Simulation summary

C₂₂H₁₄N₂ (P2₁/c, no. 14), under 2 GPa pressure; HSE06+D3(BJ); volume: 8.2 Å³/atom; vs measured: C22H14N2 (P21/c) at ambient pressure: volume = 9.59 Å³/atom (293 K, diffraction)
Rh3Ni7 (C2/m), +1% biaxial strain in the (100) plane; GGA-PBEsol (remark: doubtful); net moment: 0.63 μB/atom
TlTaF8 (Amm2); SCAN; onset of strong absorption (10 per μm): 4.387 eV; reflectance at 589 nm: 7.391 %; refractive index at 589 nm: 1.747; extinction coefficient at 589 nm: 0.000; refractive index at 193 nm: 1.697; extinction coefficient at 193 nm: 0.287
MgZnLa2Sn2 (Immm); optB86b-vdW; density of states within about 0.2 eV of the Fermi level: 0.506 states/eV per atom
HfNb3Co8Al4 (Pm-3m); r2SCAN meta-GGA; energy of formation: -0.50 eV/atom
MnFeCu2Te4 (P-42m); BEEF-vdW; net moment: 0.00 μB/atom
CGeSi₃ (C2/m, no. 12), under 8 GPa pressure; BLYP; density of states within about 0.2 eV of the Fermi level: 0.123 states/eV per atom
In3AlAs2Sb2 (P-4m2), +1.2% uniaxial strain along [100]; r2SCAN meta-GGA; lattice constant c: 12.32 Å; density: 5.258 g/cm³; mean distance to the nearest neighbour: 2.667 Å; shortest distance from In to its first shell of neighbours: 2.674 Å; longest distance from In to its first shell of neighbours: 2.801 Å; mean transverse strain: -0.333 %
Ca4Rh2Au2CN (I4/mmm); r²SCAN+SOC; density of states within about 0.2 eV of the Fermi level: 0.269 states/eV per atom
YScTa2O8 (I-4); r2SCAN meta-GGA (remark: doubtful); hole mass (harmonic mean over directions): 1.939 m_e
Zr₂PdSi₂ (Immm, no. 71); PET-OMat-S (machine-learned potential); shear modulus (Hill average): 86.10 GPa; Young's modulus (Hill average): 214.5 GPa; Poisson's ratio (Hill average): 0.246; longitudinal speed of sound in a polycrystal: 6.184 km/s; transverse speed of sound in a polycrystal: 3.591 km/s; elastic Debye temperature: 459.9 K
B19 TiPd, uniaxial [001] strain of -1%; r²SCAN+SOC; density of states within about 0.2 eV of the Fermi level: 1.076 states/eV per atom; mean Fermi velocity: 3.156 10⁵ m/s
CdTlSbS (R3m, no. 160); BLYP; density of states within about 0.2 eV of the Fermi level: 0.096 states/eV per atom; shear modulus (Hill average): 13.63 GPa; Young's modulus (Hill average): 36.09 GPa; elastic constant C11: 55.88 GPa; elastic constant C12: 25.86 GPa; elastic constant C13: 21.03 GPa
CS14 (R-3m); DFT-LDA; volume: 22.5 Å³/atom; vs measured: volume = 25.30 Å³/atom (diffraction)
Nb₄CoPtAl₆ (P3̄m1, no. 164); GGA-PBEsol; density of states within about 0.4 eV of the Fermi level: 0.566 states/eV per atom
Ba₂ScO₄ (I4/mmm, no. 139); r2SCAN meta-GGA; density of states within about 0.2 eV of the Fermi level: 1.151 states/eV per atom